{"formula": "PtCu₃", "sg": "#47", "xc": "DFT-PBE", "volume per atom [Å^3/atom]": 12.9}
{"formula": "HfSnO₄", "sg": "#123", "case": "under 4 GPa pressure", "xc": "DFT (LDA)", "volume per atom [Å^3/atom]": 10.5}
{"formula": "NaInCl₄", "sg": "#156", "xc": "r²SCAN+D4", "volume per atom [Å^3/atom]": 24.4}
{"formula": "BaPbTi₂O₆", "sg": "#38", "case": "+0.75% (001) biaxial strain", "xc": "DFT-PBEsol", "volume per atom [Å^3/atom]": 12.7}
{"formula": "Cd2SSe", "sg": "Cm", "xc": "DFT-PBEsol", "volume per atom [Å^3/atom]": 26.3}
{"formula": "Cu3Au-type TiPt₃", "case": "-1.2% (001) biaxial strain", "xc": "DFT-r2SCAN", "volume per atom [Å^3/atom]": 14.9, "experiment": "unstrained TiPt3 (Pm-3m): volume 14.80 Å³/atom (diffraction)"}
{"formula": "AuScZn₂", "sg": "#225", "xc": "DFT-r2SCAN", "volume per atom [Å^3/atom]": 16.2}
{"formula": "NaGa₄", "sg": "#139", "xc": "AM05", "volume per atom [Å^3/atom]": 19.8, "experiment": "volume 20.17 Å³/atom (diffraction)"}